Simulation summary

formula & symmetry & case & measured & method & remark & result \\
\hline
monoclinic Y$_6$Si$_2$PTe$_3$ & C2/m & - & - & DFT (PBEsol) & - & D(E) averaged from about 0.4 eV below to about 0.4 eV above E$_F$ 0.251 states/eV per atom \\
triclinic La$_4$Ga$_3$FeO$_{12}$ & P$\bar{1}$ & - & - & r2SCAN+rVV10 & - & volume 12 Å^3/atom \\
laitakarite (Bi$_4$Se$_3$) & R$\bar{3}$m & +2.4% [11$\bar{2}$0] uniaxial strain, lateral dimensions fixed & - & rVV10 & - & strain-induced change in total energy 3.946 meV/atom; uniaxial stress (tension positive) 1.670 GPa \\
Pb3SeTe2 & Cmmm & at 4 GPa & - & GFN1-xTB (tight binding) & - & volume 24 Å^3/atom \\
ScInSe3 & R3m & - & - & r2SCAN+D3(BJ) & - & volume 26 Å^3/atom \\
Ta4Ir5Bi5 & I-4 & on the lattice of Ta4Ir5Sb5 & - & TASK & - & theoretical direct gap E$_g$,dir 1.702 eV \\
cubic NaAu$_3$HfTe$_4$ & P$\bar{4}$3m & - & - & r2SCANh & - & theoretical band gap 1.3 eV \\
Hf2Mg2C & R-3m & - & - & rMS-RPBEl & - & volume 20 Å^3/atom \\
hexagonal BaAl$_2$O$_4$ & P6$_3$22 & ε$_{biax}$ = +2.4% in the (0001) plane & unstrained BaAl2O4 (P6322): volume = 14.88 Å³/atom (diffraction) & HSE06 hybrid DFT & - & volume 15 Å^3/atom \\
trigonal CoTeBr & P3m1 & - & - & rev-vdW-DF2 & doubtful & hole effective mass (harmonic mean over directions) 1.392 m_0 \\
tetragonal TiMoCN & P4/mmm & - & - & DFT (PBEsol) & - & K$_0$ 324 GPa \\
rhombohedral Sb$_2$S$_3$ & R$\bar{3}$c & under 0.5 GPa & Sb2S3 (Pnma) at ambient pressure: volume = 24.37 Å³/atom (diffraction) & r2SCAN meta-GGA & - & volume 27 Å^3/atom \\
tetragonal CrCu$_5$P & P4/mmm & - & - & OFR2 & not the ground state; doubtful: it includes the strain energy of another functional's geometry & ΔH$_f$ 0.2 eV/atom \\
tetragonal HfTiGe & P4/nmm & ε$_{biax}$ = +3% in the (110) plane & - & LAK & - & D(E) averaged from about 0.2 eV below to about 0.2 eV above E$_F$ 0.758 states/eV per atom; strain-induced change in total energy 28.67 meV/atom; average in-plane stress (σ$_{xx}$ + σ$_{yy}$)/2 (tensile > 0) 8.236 GPa \\
trigonal AlB$_2$N$_2$Sb & P3m1 & - & - & r2SCAN meta-GGA & - & D(E) averaged from about 0.2 eV below to about 0.2 eV above E$_F$ 0.146 states/eV per atom \\
tetragonal Fe$_3$CoPd$_2$Ni$_6$ & P4mm & ε$_{biax}$ = +0.5% in the (110) plane & - & PET-OMat-S (machine-learned potential) & - & strain-induced change in total energy 0.617 meV/atom; average in-plane stress (σ$_{xx}$ + σ$_{yy}$)/2 (tensile > 0) 1.678 GPa \\
TlSb2 & P6/mmm & - & - & MACE-MPA-0 (machine-learned potential) & - & elastic modulus C$_{44}$ 11.89 GPa; Poisson's ratio (Voigt–Reuss–Hill average) 0.408; longitudinal sound speed in the polycrystalline material 2.578 km/s; polycrystalline shear wave velocity 1.015 km/s; θ$_D$ from the mean sound velocity 110.5 K \\
CuAsS2 & R3m & - & - & MACE-MPA-0 (machine-learned potential) & - & volume 22 Å^3/atom \\
tetragonal V$_2$Ru$_4$ZnSi & P4/nmm & ε$_{biax}$ = +3% in the (100) plane & - & DFT (PBEsol) & - & D(E) averaged from about 0.4 eV below to about 0.4 eV above E$_F$ 0.382 states/eV per atom; strain-induced change in total energy 28.05 meV/atom; average in-plane stress (σ$_{xx}$ + σ$_{yy}$)/2 (tensile > 0) 11.17 GPa \\
Cu2HgSnSSe3 & Cm & uniaxial strain ε = -1.5% along [001] & - & vdW-DF-cx & - & strain-induced change in total energy 0.788 meV/atom; uniaxial stress (tension positive) -0.683 GPa \\
C8H8N2O2 & C2/c & - & - & OFR2 & doubtful & hole effective mass (harmonic mean over directions) 3.826 m_0 \\
tetragonal Ga$_5$P$_2$AsSb$_2$ & I$\bar{4}$m2 & ε$_{biax}$ = -1% in the (001) plane & - & r2SCAN meta-GGA & - & hole effective mass (harmonic mean over directions) 0.132 m_0; strain-induced change in total energy 1.879 meV/atom; average in-plane stress (σ$_{xx}$ + σ$_{yy}$)/2 (tensile > 0) -1.204 GPa \\
Mg2BeZn2Te5 & I-4m2 & -2.4% uniaxial strain along [110], other dimensions held & - & HSE06 hybrid DFT & - & mean nearest-neighbour (NN) spacing 2.626 angstrom; d$_{min}$(Be–first shell) 2.499 angstrom; longest Be bond length in the first coordination shell 2.499 angstrom \\
tetragonal W$_4$Ni & I4/m & - & - & r2SCAN meta-GGA & - & theoretical band gap 0.0 eV \\